Computed values

tetragonal Zn₂STe in P4̄m2 was studied in PBE+U, where its volume equals 24.3 Å³ per atom.

hexagonal TiWC₂ in P6̄m2 was studied in DFT-PBEsol, where its volume equals 10.4 Å³ per atom.

Within PET-MAD-S 1.6 (machine-learned potential), SrIn2 in P63/mmc is found to have a volume of 29.8 Å³ per atom.

Within RPBE+SOC, theta-TaN in P-6m2 is found to have a volume of 11.1 Å³ per atom. Experiment gives TaN (P-6m2) a volume of 10.78 Å³/atom (diffraction).

cubic CdTe in F4̄3m was studied in revPBE+D3(BJ), where its volume equals 34.1 Å³ per atom. As measured, it has a volume of 34.01 Å³/atom (diffraction).

Within DFT-PBEsol, trigonal La₂O₂Se in P3̄m1 (+1.5% [0001] uniaxial strain) is found to have a volume of 20.2 Å³ per atom. When unstrained La2O2Se (P-3m1) is measured, the volume is 20.44 Å³/atom (diffraction).

ScInAlN3 in P3m1 was studied in DFT-PBE, where its volume equals 11.1 Å³ per atom.

Within optB86b-vdW, hcp Ag in P6₃/mmc (hcp (A3) input geometry) is found to have a volume of 17.2 Å³ per atom. In the lab, it shows a volume of 17.81 Å³/atom (diffraction).

wurtzite GaN in P6₃mc (-0.8% (112̄0) biaxial strain) was studied in Stillinger-Weber (force field), where its volume equals 11.4 Å³ per atom. As measured, unstrained GaN (P63mc) has a volume of 11.52 Å³/atom (diffraction).

Within DFT-PBEsol, WC-type MoC is found to have a volume of 10.2 Å³ per atom.

zinc-blende ZnTe (under an applied pressure of 1.5 GPa) was studied in DFT-PBEsol, where its volume equals 27.2 Å³ per atom. Experiment gives ZnTe (F-43m) at ambient pressure a volume of 28.22 Å³/atom (diffraction).

Within DFT-PBEsol, trigonal Pd₂CuSb in P3m1 is found to have a volume of 16.4 Å³ per atom.

wurtzite BeO in P6₃mc was studied in DFT-r2SCAN, where its volume equals 6.9 Å³ per atom. Measurements on it find a volume of 6.90 Å³/atom (diffraction).

Within DFT-r2SCAN, trigonal Nb₄Al₂CN in P3̄m1 is found to have a volume of 14.2 Å³ per atom.

Within DFT-r2SCAN, tetragonal LaCu₂Si₂ in I4/mmm is found to have a volume of 17.0 Å³ per atom.

tetragonal HgZn₂Te₃ in I4̄m2 was studied in DFT-PBEsol, where its volume equals 30.0 Å³ per atom.